Computed values

We ran r2SCAN+rVV10 on Cs₂Au₃ (space group R3̄m, #166) and found that its crystallographic density D_x is 8.63 g/cm³, its energy above the lowest-energy combination of other phases is 89 meV per atom, its E_coh is 2.80 eV atom⁻¹ and its DOS at E_F is 0.39 per eV per atom. In the lab, CaFeO3 (P21/c) shows an ordered moment of 3.5 μB (for Fe, the larger of two sites' moments, by neutron diffraction). When calcium ferrate(IV) (space group P2₁/c, #14) is calculated with hybrid DFT (HSE06), the maximum atomic magnetic moment μ_max is 3.86 μ_B and the spontaneous magnetization is 0.88 T. Measurements on GaAsO4 (hexagonal, P3121) find a density of 4.2 g/cm³ (calculated from X-ray cell). We ran DFT (r2SCAN) on GaAsO4 (space group Cmmm) and found that its crystallographic density D_x is 6.06 g/cm³, its energy above the lowest-energy combination of other phases is 34 meV per atom and its E_coh is 4.46 eV atom⁻¹. We ran linear response in r2SCAN on Ti3NbC4 (space group I4/mmm) and found that its electron-phonon coupling constant λ is 0.41. When the (2-1-13) surface of Sr7LaTa6V2O24 (space group R3) is calculated with DFT (r2SCAN) (remark: perhaps lowered by a distortion), the surface energy σ is 1.4 J/m². When zinc-blende GeSi (space group F-43m) is calculated with r2SCAN+rVV10, the bulk modulus is 86 GPa. We ran r2SCAN+rVV10 on NaSiB₆ (space group Imma, #74) and found that its cell volume per atom is 9 A^3/atom. When CaMn₃O₄ (space group Pm3̄m, #221) is calculated with r2SCAN+U, at 300 K with vibrations, the finite-temperature volume V at 300 K (r²SCAN+U, vibrations included) is 11.84 A^3/atom. We ran r2SCAN+U on KCoPt₂O₆ (space group P3̄1m, #162) (temperature: 300) and found that its lattice thermal conductivity along the most conductive direction at 300 K (BTE, r2SCAN+U) is 30.67 W/mK, its κ_l,avg (300 K, isotopically pure, BTE, r²SCAN+U) is 21.06 W/mK, its 4-phonon to total scattering rate ratio τ_4ph⁻¹/τ_tot⁻¹ for heat-carrying modes (phonon BTE, r2SCAN+U, 300 K) is 10.0 %, its mean free path at which the normalized cumulative κ_ph reaches 0.5 at 300 K in r²SCAN+U BTE calculations is 68.9 nm, its κ_L along a at 300 K (BTE, r2SCAN+U) is 30.67 W/mK and its b-axis κ_L at 300 K from the phonon BTE with r2SCAN+U is 30.67 W/mK. We ran hybrid DFT (HSE06) on CsYb2I5 (space group Cmcm) and found that its cell volume per atom is 47 A^3/atom. When RbHfF5 (space group P-1) is calculated with PBE0, the calculated energy band gap is 9.6 eV. When V₂Mo₃O₁₄ (space group P2/c, #13) is calculated with r2SCAN+U, the high-frequency dielectric constant is 5.20, the lowest optical phonon frequency is 40 cm⁻¹, the top of the phonon spectrum at Γ with the LO–TO correction applied is 1069 cm⁻¹, the maximum refractive index n over all polarization directions is 2.50 and the maximum principal-axis Born charge Z* for Mo is 11.93 e. When InAl₃N₄ (space group Pmn2₁, #31) is calculated with HSEsol, the formation enthalpy is -1.2 eV atom⁻¹. We ran r2SCAN's bands fitted to HSE06's (with spin-orbit coupling) on HgAs2 (space group Pna21) (temperature: 900, bands: hse06, carriers: electrons, doping: 19) and found that its input bandgap (HSE06+SOC) is 0.93 eV. When Al₂GeTe (space group I4̄2d, #122) is calculated with HSE06+D3, the calculated lowest direct bandgap is 1.56 eV, the crystallographic density D_x is 4.10 g/cm³ and the energy above the lowest-energy combination of other phases is 25 meV per atom. When AuAlSi₂As₄ (space group I4̄, #82) (temperature: 600, bands: hse06, carriers: electrons, doping: 19) is calculated with strained cells' levels (r2SCAN, without spin-orbit coupling), the conduction-band deformation potential is 7.0 eV.